We ran PBE+D3 on CrAs (Pnma, #62) and found that its bulk modulus K is 103 GPa. We ran PBE, Reuss's bound, as under hydrostatic pressure on tetragonal CsPb2Br5 (I4/mcm) and found that its bulk modulus K is 10 GPa. Experiment gives it a bulk modulus of 11.5 GPa (tetragonal layered, high-pressure diffraction). We ran HSE06, Reuss's bound, as under hydrostatic pressure on smithsonite (ZnCO3) (R-3c, #167) and found that its bulk modulus K is 122 GPa. In experiments on it, the bulk modulus is 124 GPa (compression equation of state). We ran PET-MAD, Reuss's bound at 300 K, on a structure that the potential relaxed and DFT didn't on rocksalt SrTe and found that its bulk modulus K is 34 GPa. Experimentally, it has a bulk modulus of 40 GPa (powder, high-pressure X-ray diffraction). We ran r²SCAN0 on 1T-TiSe2 (P-3m1) and found that its bulk modulus K is 27 GPa. We ran AFQMC, under hydrostatic pressure on cubic SrCl2 (cell and ions relaxed in r2SCAN+rVV10) (remark: in a supercell of 6 atoms, carried to the infinite crystal by the RPA) and found that its bulk modulus K is 37 GPa. In the lab, SrCl2 (Fm-3m) shows a bulk modulus of 34.3 GPa. We ran optB86b-vdW on In (I4/mmm) and found that its bulk modulus K is 40 GPa. Experiment gives it a bulk modulus of 41.1 GPa (300 K). We ran LAK on wurtzite AlN (P63mc) and found that its bulk modulus K is 208 GPa. Measurements on it find a bulk modulus of 202 GPa (wurtzite).